DFT results

In the lab, unstrained SiS2 (bulk chain structure of edge-sharing tetrahedra, Ibam) shows a highest zone-centre phonon of 630 cm⁻¹ (Raman). Within HSE06+D3, orthorhombic silicon disulfide in Ibam ([100] axis strained uniaxially by +3%) (remark: without LO-TO splitting) is found to have a maximum zone-center phonon frequency (no LO-TO splitting) of 637 1/cm.
Within MACE-MPA-0 (machine-learned potential), CuGeF6 in P-1 (remark: without LO-TO splitting) is found to have a maximum zone-center phonon frequency (no LO-TO splitting) of 565 1/cm.
Within r2SCAN, Y2CuZnSb2O2 in P-4m2 (remark: without LO-TO splitting) is found to have a maximum zone-center phonon frequency (no LO-TO splitting) of 502 1/cm.
Within MACE-MPA-0 (machine-learned potential), CoPdAg2In in P3m1 ((0001) biaxial strain, ε = +2.4%) (remark: without LO-TO splitting) is found to have a maximum zone-center phonon frequency (no LO-TO splitting) of 171 1/cm.
Within optB88-vdW, LaHBr2 in R3m (on the lattice of LaHCl2) (remark: without LO-TO splitting) is found to have a maximum zone-center phonon frequency (no LO-TO splitting) of 1088 1/cm.
Within HSE06, ordered ZnS0.6Te0.4 in C2 ([010] axis strained uniaxially by +3%) (remark: without LO-TO splitting) is found to have a maximum zone-center phonon frequency (no LO-TO splitting) of 302 1/cm.
Within PET-OMAD-S (machine-learned potential), La4Mg3Ga in R-3m (at 1 GPa) (remark: without LO-TO splitting) is found to have a maximum zone-center phonon frequency (no LO-TO splitting) of 206 1/cm.
Within MACE-MPA-0 (machine-learned potential), MnNi5 in Cmmm (remark: without LO-TO splitting) is found to have a maximum zone-center phonon frequency (no LO-TO splitting) of 251 1/cm.
Within HSE06, ZnSc2O in R3m (using the MgSc2O cell parameters) (remark: without LO-TO splitting) is found to have a maximum zone-center phonon frequency (no LO-TO splitting) of 371 1/cm.
Within HSE06, K4H2ClBr in P2/m ((001) biaxial strain, ε = +1.5%) (remark: without LO-TO splitting) is found to have a maximum zone-center phonon frequency (no LO-TO splitting) of 588 1/cm.
Ba2AuIn3 in Cm (at 8 GPa) was studied in PET-OMat-S (machine-learned potential) (remark: without LO-TO splitting), where its maximum zone-center phonon frequency (no LO-TO splitting) equals 163 1/cm.
Cd5SSe3Te in R3m was studied in PET-MAD-S 1.6 (machine-learned potential) (remark: without LO-TO splitting), where its maximum zone-center phonon frequency (no LO-TO splitting) equals 271 1/cm.